Computed values

Task: estimate the DFT-PBEsol result for Al2PSb (No. 160).
Answer: lowest zone-center optical phonon frequency (negative if imaginary) 69.25 1/cm

Experiment gives Li2MnF6 (P-3m1) a = 8.42, c = 4.59 Å (diffraction).
Q: What does PBE+U give for lithium hexafluoromanganate(IV) (No. 164)?
A: The unit-cell parameter a is 8.649 Å and the lattice constant c is 4.479 Å.

Task: estimate the DFT-PBEsol result for Li2FeP2S6 (No. 149) ((0001) biaxial strain, ε = +1.5%).
Answer: unit-cell parameter a 6.032 Å, lattice constant c 6.428 Å, theoretical density 2.656 g/cm3, average nearest-neighbor distance 2.200 Å, minimum first-shell distance around Li 2.620 Å and d_max from Li to its first coordination shell 2.673 Å

Q: What does PET-OMAD-S (machine-learned potential) give for YSc3In3N7 (No. 160)?
A: The B_0 is 181 GPa.

Task: estimate the DFT-PBE result for an atomically thin sheet of CrFeBr4 (remark: not the ground state).
Answer: DOS at E_F 0.984 states/eV per atom, spin polarisation in the vicinity of the Fermi level -1.41 % and largest local magnetic moment (spin contribution) 3.365 μB

Q: What does DFT-PBE give for LaMgBiSb (P4/nmm)?
A: The B_0 is 47 GPa.

When Rb2PtC2 (P-3m1) is measured, the highest zone-centre phonon is 1833 cm⁻¹ (powder, Raman).
Q: What does DFT-PBEsol give for Rb2PtC2 (No. 164) (remark: without LO-TO splitting)?
A: The highest Γ-point phonon frequency is 1805 1/cm.

Task: estimate the DFT (LDA) result for LiPt2Sn (No. 194) (+1.5% biaxial strain parallel to (0001), zero out-of-plane strain) (remark: doubtful).
Answer: electronic DOS in a window of about ±0.2 eV centered on the Fermi energy 0.398 states/eV per atom

Q: What does DFT-PBE give for GaAl2As3 (No. 44)?
A: The computed smallest direct gap is 1.467 eV.

Q: What does DFT-PBEsol give for BiSe3 (No. 160)?
A: The theoretical density is 7.484 g/cm3, the average nearest-neighbor distance is 2.915 Å, the unit-cell parameter a is 3.912 Å, the lattice constant c is 22.40 Å and the mean distance d_avg of the 6 nearest atoms from the Se site is 2.926 Å.

Q: What does MACE-MPA-0 (machine-learned potential) give for Pd6Ge2Si (No. 174)?
A: The enthalpy of formation is -0.6 eV atom⁻¹.

Experiment gives AgIn2 (I4/mcm) a volume of 22.17 Å³/atom (diffraction).
Task: estimate the DFT-PBE result for AgIn2 (No. 12) (remark: doubtful).
Answer: mean atomic volume 23 Å3/atom

Q: What does MACE-MPA-0 (machine-learned potential) give for LaH3 (Fm-3m) (remark: without LO-TO splitting)?
A: The highest Γ-point phonon frequency is 955 1/cm.

Task: estimate the PW91 result for HfZr2CN2 (No. 156).
Answer: electronic DOS in a window of about ±0.2 eV centered on the Fermi energy 0.292 states/eV per atom

Task: estimate the PET-OMat-S (machine-learned potential) result for RuCoAl2 (No. 123) (at p = 6 GPa).
Answer: lowest zone-center optical phonon frequency (negative if imaginary) 185.2 1/cm

Q: What does PET-OMat-S (machine-learned potential) give for Pd2GeSi (No. 123)?
A: The enthalpy of formation is -0.3 eV atom⁻¹.

Task: estimate the DFT-PBE result for CoCuAl (No. 216) (+1.5% biaxial strain parallel to (111), zero out-of-plane strain).
Answer: electronic DOS in a window of about ±0.2 eV centered on the Fermi energy 1.142 states/eV per atom, Fermi velocity averaged over the Fermi surface 2.430 10⁵ m/s, spin polarisation in the vicinity of the Fermi level -50.12 %, largest local magnetic moment (spin contribution) 0.894 μB and half-trace of the in-plane stress tensor (compression negative) 2.918 GPa

Q: What does DFT-PBE give for Cs2CuAlBr6 (No. 225)?
A: The lowest zone-center optical phonon frequency (negative if imaginary) is -55.87 1/cm.

Task: estimate the PET-MAD-S 1.6 (machine-learned potential) result for BaSb2 (No. 11) (+2.4% uniaxial deformation along [001], cell otherwise fixed) (remark: doubtful: it relaxed to a cell whose proportions differ from the given one's by over 8%).
Answer: energy difference ΔE with respect to the unstrained lattice 2.395 meV atom⁻¹ and σ (uniaxial, tension positive) 0.865 GPa

Task: estimate the DFT-PBEsol result for Ge3Si3N8 (No. 174) ((0001) biaxial strain, ε = -0.8%).
Answer: lattice strain perpendicular to the (0001) planes 0.354 %

When CuI (sphalerite, F-43m) is measured, the band gap is 3.06 eV (298 K).
Q: What does LDA (VWN) give for beta-copper monoiodide (No. 164)?
A: The computed smallest direct gap is 1.467 eV.

Task: estimate the DFT-PBEsol result for NiCu3 (No. 166).
Answer: mean atomic volume 11 Å3/atom

Q: What does rev-vdW-DF2 give for ScGe2SbTe5 (No. 156) (+3% biaxial strain parallel to (0001), zero out-of-plane strain)?
A: The average nearest-neighbor distance is 2.975 Å, the minimum first-shell distance around Ge is 2.960 Å and the d_max from Ge to its first coordination shell is 3.149 Å.

Q: What does DFT-PBEsol give for Cu2GaAlO4 (No. 164)?
A: The CBM effective mass is 0.54 m0.